Calculated properties

marcasite-type OsSb$_2$, [100] axis strained uniaxially by -2% | GGA-PBEsol | frequency of the lowest Γ-point optical mode (negative values denote imaginary frequencies): 94.54 cm^-1
Cu$_3$In$_3$N$_2$Bi$_2$ (P4mm) | GGA-PBEsol | V/N: 18.8 Å3/atom
MnCoP (Pnma) | GGA-PBE | V/N: 11.3 Å3/atom; vs expt.: volume = 11.63 Å³/atom (diffraction)
CdS (P6$_3$mc) | GGA-PBE | V/N: 26.2 Å3/atom; vs expt.: CdS (F-43m): volume = 24.81 Å³/atom (diffraction)
NbMoN$_2$ (P6$_3$/mmc) | GGA-PBE | DOS within ~0.2 eV of E$_F$: 0.334 states/eV per atom
NbWS$_2$Te$_2$, isolated sheet | GGA-PBEsol | DOS within ~0.2 eV of E$_F$: 0.770 states/eV per atom
ordered GaTe$_{0.5}$S$_{0.5}$ (P4/mmm), under 1 GPa | GGA-PBEsol | V/N: 20.9 Å3/atom
L10 MnPt | GGA-PBEsol (remark: not the ground state) | density: 14.42 g cm⁻³ | avg. NN distance r$_{NN}$: 2.678 Å | unit-cell edge length a: 2.870 Å | length of lattice vector c: 3.495 Å | ⟨d$_{NN}$⟩ (Mn site, 12-fold coordination): 2.742 Å; vs expt.: a = 2.726, c = 3.712 Å (diffraction)
CrMnSb$_2$O$_6$ (R3) | r2SCAN meta-GGA | maximum local spin moment: 3.910 Bohr magnetons
Hg$_3$PO$_4$Br (P2$_1$3), constrained to the Hg$_3$PO$_4$Cl lattice | GGA-PBEsol | avg. NN distance r$_{NN}$: 1.926 Å | ⟨d$_{NN}$⟩ (Br site, 3-fold coordination): 2.837 Å
CdZnSe2 (R3m) | PW91 | V/N: 26.8 Å3/atom
HgZnSTe (P3m1), at 6 GPa | SevenNet-0 (machine-learned potential) (remark: without LO-TO splitting) | highest phonon wavenumber at q = 0 (without LO–TO splitting): 284 cm^-1
Mg$_2$LaSbO$_6$ (R$\bar{3}$) | GGA-PBEsol | V/N: 12.9 Å3/atom
sphalerite (ZnS), under 3 GPa | SevenNet-l3i5 (machine-learned potential) | V/N: 19.5 Å3/atom; vs expt.: ZnS (F-43m) at ambient pressure: volume = 19.09 Å³/atom (diffraction)
ordered GeSe$_{0.25}$Te$_{0.75}$ (C2/m) | optB86b-vdW (remark: doubtful: it includes the strain energy of another functional's geometry) | heat of formation: -0.16 eV atom⁻¹
W$_2$MoN$_3$ (P$\bar{6}$m2) | GGA-PBE | V/N: 10.3 Å3/atom
AgCuNiSn (Pmm2), [001] axis strained uniaxially by +1.5% | vdW-DF-C09 | DOS within ~0.2 eV of E$_F$: 0.442 states/eV per atom
HfNbO₆Pb₂ (P4/mmm, no. 123), under biaxial strain of +1.5% in the (100) plane | GGA-PBEsol (remark: doubtful) | DOS within ~0.2 eV of E$_F$: 0.343 states/eV per atom
PbTiO2Te (P4mm) | mBJ | directional harmonic mean hole mass ⟨1/m$_h$*⟩⁻¹: 0.526 mₑ
Pb$_2$ZrHfO$_6$ (Pmm2), [001] axis strained uniaxially by +1.6% | GGA-PBE (remark: doubtful) | directional harmonic mean hole mass ⟨1/m$_h$*⟩⁻¹: 0.608 mₑ
KCuH$_2$O$_2$ (C2) | PET-OMAD-S (machine-learned potential) | V/N: 13.7 Å3/atom
beta-Y$_2$Si$_2$O$_7$ (C2/m) | B3LYP | calculated lowest direct band-gap energy E$_{dir}$: 6.851 eV
WS$_2$ (P6$_3$/mmc), under uniaxial strain of +1.5% in the [1$\bar{1}$00] direction, other dimensions fixed | GLLB-SC (remark: doubtful) | electron effective mass: 0.56 mₑ
Bi$_2$Br$_2$ClI$_3$, isolated sheet | MS2 (remark: doubtful) | ionisation energy: 6.98 eV
LiScO$_2$ (P4$_1$2$_1$2) | MACE-MPA-0 (machine-learned potential) (remark: without LO-TO splitting) | highest phonon wavenumber at q = 0 (without LO–TO splitting): 619 cm^-1
TiS (F$\bar{4}$3m) | r2SCAN meta-GGA (remark: doubtful: it includes the strain energy of another functional's geometry) | heat of formation: -1.14 eV atom⁻¹; vs expt.: TiS (P63/mmc): formation enthalpy = -65 kcal/mol (298 K)
PtAuHg$_2$Ge$_2$ (R$\bar{3}$m) | RPBE | calculated band gap E$_g$: 0.00 eV
TiIr$_4$Al (F$\bar{4}$3m) | r2SCAN meta-GGA | V/N: 15.8 Å3/atom
LaScNb$_2$O$_8$ (C2) | SevenNet-l3i5 (machine-learned potential) | V/N: 12.8 Å3/atom
ScB$_2$N$_3$ (Fmm2), constrained to the AlB$_2$N$_3$ lattice | r2SCAN+rVV10 | electron effective mass: 0.66 mₑ
Al$_3$P$_2$As (Cc) | GGA-PBE | density: 2.770 g cm⁻³ | avg. NN distance r$_{NN}$: 2.401 Å | unit-cell edge length a: 6.838 Å | lattice constant b: 11.85 Å | length of lattice vector c: 6.837 Å | ∠(a, c) of the conventional cell: 109.4 deg
Ba$_6$SiN$_2$Te (P$\bar{6}$m2) | HSE06 hybrid DFT | calculated band gap E$_g$: 0.67 eV